Li2CrO2F (space group C2/m) by PBE+U -> net magnetic moment μ 0.00 Bohr magnetons per atom
FePd (iron palladium) (space group R-3m, no. 166), at 3 gigapascals by LDA (VWN) -> net magnetic moment μ 1.56 Bohr magnetons per atom; vs experimental value: FePd (disordered fcc, Fm-3m) at ambient pressure: saturation moment per atom = 1.5 μB (298 K, atomically disordered)
FeCo3PdNi3 (space group P-4m2, no. 115), -2.4% uniaxial strain parallel to [001] by DFT (LDA) -> net magnetic moment μ 1.21 Bohr magnetons per atom
Ba2MnFeO6 (space group P4/mmm, no. 123), -1.6% uniaxial strain parallel to [100] by DFT-PBEsol -> net magnetic moment μ 0.68 Bohr magnetons per atom
Sc2CuS3Se (space group P-6m2, no. 187), -0.75% uniaxial strain parallel to [11-20] by DFT (LDA) -> net magnetic moment μ 0.05 Bohr magnetons per atom
Ru2Co2PdNi3 (space group Pmm2, no. 25), fixed Fe2Co2PdNi3 cell by DFT-PBEsol (remark: doubtful) -> net magnetic moment μ 0.49 Bohr magnetons per atom
NiTa2O6 (space group P-1), +2% biaxial strain in the (001) plane by PBEsol0 -> net magnetic moment μ 0.22 Bohr magnetons per atom
ordered MnSe0.5Te0.5 (space group P2/m, no. 10), [001] axis strained by +3%, remaining dimensions unchanged by DFT (r2SCAN) -> net magnetic moment μ 0.00 Bohr magnetons per atom
Fe6PtNi (space group P4/mmm, no. 123), -1.5% uniaxial strain parallel to [100] by DFT-PBEsol -> net magnetic moment μ 2.10 Bohr magnetons per atom
VBO3 (vanadium(III) borate) (space group R-3c, no. 167), fixed AlBO3 cell by DFT-PBE -> net magnetic moment μ 0.40 Bohr magnetons per atom; vs experimental value: unstrained VBO3 (R-3c): saturation moment per atom = 0.362 μB (single crystal, static magnetisation)
C14 Laves phase TiFe2, +1.2% uniaxial strain parallel to [0001] by DFT-PBE (remark: doubtful) -> net magnetic moment μ 0.86 Bohr magnetons per atom
NbTiO4 (space group P21/c, no. 14) by DFT-PBE -> net magnetic moment μ 0.09 Bohr magnetons per atom
MgZn4CuO6 (space group P3m1, no. 156), fixed MgZn4CdO6 cell by DFT-PBE -> net magnetic moment μ 0.05 Bohr magnetons per atom
FeNiB (space group Fmmm, no. 69), (010) in-plane biaxial strain of -1% by WC -> net magnetic moment μ 0.60 Bohr magnetons per atom
MnS (manganese monosulfide) (space group Cmc21, no. 36), -1.5% uniaxial strain parallel to [100] by DFT-PBE -> net magnetic moment μ 0.00 Bohr magnetons per atom
RuCoNi3Al5 (space group Amm2, no. 38) by r2SCAN+rVV10 -> net magnetic moment μ 0.15 Bohr magnetons per atom